{"compound": "Ni8P", "space_group": "I4/mmm", "system": "Co substituting for Ni (next to 11 Ni and 1 P), 1 in 24", "method": "r2SCAN+rVV10", "remark": "doubtful: it includes the strain energy of another functional's geometry", "substitution energy [eV]": 0.12}
{"compound": "Sr6Ga5N", "space_group": "No. 167", "system": "Ga-site Fe (Fe_Ga) (3-fold site), on 1 of 10 sublattice sites", "method": "PBEsol", "density of states within about 0.4 eV of the Fermi level [states/eV per atom]": 0.556, "spin polarisation near the Fermi level [%]": -28.50, "net spin moment of the cell [μB]": 2.191, "largest spin moment on one atom [μB]": 2.654}
{"compound": "CaSb", "space_group": "No. 160", "system": "Sb-site Bi (Bi_Sb) (site 2 of 2), on 1 of 16 sublattice sites", "method": "r²SCAN", "lattice constant a [Å]": 4.890, "lattice constant c [Å]": 19.24, "mean distance from the doped site to its 7 nearest neighbours [Å]": 3.204, "change in volume per atom [%]": 0.352}
{"compound": "Hf2ZrS4Se2", "system": "neutral S vacancy (V_S) (site 3 of 4) in a sheet, 27-atom host supercell", "method": "r2SCAN+D3(BJ)-ATM", "computed widest gap near the Fermi level [eV]": 1.430, "computed gap between filled and empty levels [eV]": 0.000}
{"compound": "BaNi2Si", "space_group": "P63/mmc", "method": "OFR2", "remark": "doubtful: it includes the strain energy of another functional's geometry", "formation energy [eV/atom]": -0.45}
{"compound": "ordered Ta0.5Nb0.5C", "space_group": "No. 187", "method": "PBEsol", "remark": "doubtful: the k-mesh, or the interpolation on it, may be too coarse", "density of states within about 0.4 eV of the Fermi level [states/eV per atom]": 0.386}
{"compound": "Cd3Hg2S3Se2", "space_group": "C2", "system": "(100) surface, 14.1 Å film", "method": "r²SCAN", "electron affinity [eV]": 5.01}
{"compound": "cobalt(II) antimonate", "space_group": "No. 162", "method": "HLE16", "remark": "not the ground state; doubtful", "electron effective mass [m_e]": 3.72}
{"compound": "Lu6Zn5Si", "space_group": "No. 65", "method": "PBEsol", "formation energy [eV/atom]": -0.39}
{"compound": "Mn4AlGe", "space_group": "No. 26", "system": "neutral Ge-on-Mn antisite defect (Ge_Mn) (next to 3 Al, 2 Ge and 7 Mn), 24-atom host supercell", "method": "r²SCAN", "density of states within about 0.4 eV of the Fermi level [states/eV per atom]": 0.631, "spin polarisation near the Fermi level [%]": -27.37, "net spin moment of the cell [μB]": 47.25, "largest spin moment on one atom [μB]": 3.566}
{"compound": "pyrite-type magnesium dioxide", "system": "Mg-site Ir (Ir_Mg), on 1 of 8 sublattice sites", "method": "revTPSS", "remark": "doubtful: it includes the strain energy of another functional's geometry", "substitution energy [eV]": 6.49}
{"compound": "TiSn4Se10", "space_group": "No. 164", "system": "Se-site Sb (Sb_Se) (site 3 of 5), 2.5% Sb substitution", "method": "r2SCAN+D3(BJ)", "lattice constant a [Å]": 3.798, "lattice constant c [Å]": 30.99, "mean distance from the doped site to its 3 nearest neighbours [Å]": 2.706, "change in volume per atom [%]": 0.968}
{"compound": "K2NiO2", "space_group": "No. 139", "measured": "volume = 20.06 Å³/atom (diffraction)", "method": "PBEsol", "volume [Å³/atom]": 19.4}
{"compound": "scheelite-type europium(III) vanadate(001) surface", "system": "film thickness 11.3 Å", "method": "HSE06", "computed band gap [eV]": 2.80}
{"compound": "Zr4CoPd", "space_group": "No. 124", "system": "neutral Co-on-Pd antisite defect (Co_Pd), 24-atom host supercell", "method": "HSE06", "density of states within about 0.4 eV of the Fermi level [states/eV per atom]": 0.867}
{"compound": "strontium titanium trioxide(10-11) surface", "space_group": "No. 148", "system": "film thickness 17.8 Å", "measured": "bulk SrTiO3 (cubic perovskite, Pm-3m): smallest direct gap = 3.75 eV", "method": "r2SCAN+D3(BJ)", "computed smallest direct gap [eV]": 4.014}
{"compound": "Fe2CoAl", "space_group": "F-43m", "method": "EAM (force field)", "longitudinal speed of sound in a polycrystal [km/s]": 6.045, "transverse speed of sound in a polycrystal [km/s]": 3.258, "elastic Debye temperature [K]": 468.9}
{"compound": "La2Au2Ga(100) surface", "space_group": "No. 127", "system": "film thickness 7.9 Å", "method": "r²SCAN", "remark": "doubtful", "density of states within about 0.2 eV of the Fermi level [states/eV per atom]": 0.871}
{"compound": "AuSnBi", "space_group": "No. 216", "method": "v2-sregTM", "density of states within about 0.4 eV of the Fermi level [states/eV per atom]": 0.401}
{"compound": "K2IrO4", "space_group": "C2/m", "system": "(001) surface, 11.6 Å film", "method": "PBEsol", "surface energy [J/m2]": 0.38}
{"compound": "Pt2Al", "space_group": "No. 62", "method": "r²SCAN", "density of states within about 0.4 eV of the Fermi level [states/eV per atom]": 0.348}
{"compound": "Ir4CuAuZn6", "space_group": "No. 12", "method": "PET-OMAD-S (machine-learned potential)", "volume [Å³/atom]": 13.5}
{"compound": "Mo3Pd13", "space_group": "Amm2", "method": "rev-vdW-DF2", "density of states within about 0.4 eV of the Fermi level [states/eV per atom]": 0.928}
{"compound": "BaAg2VSe4", "space_group": "No. 23", "method": "PBEsol", "density [g/cm³]": 5.912, "mean distance to the nearest neighbour [Å]": 2.522, "lattice constant a [Å]": 6.737, "lattice constant b [Å]": 7.315, "lattice constant c [Å]": 8.206, "mean distance from Se to its 3 nearest neighbours [Å]": 2.589}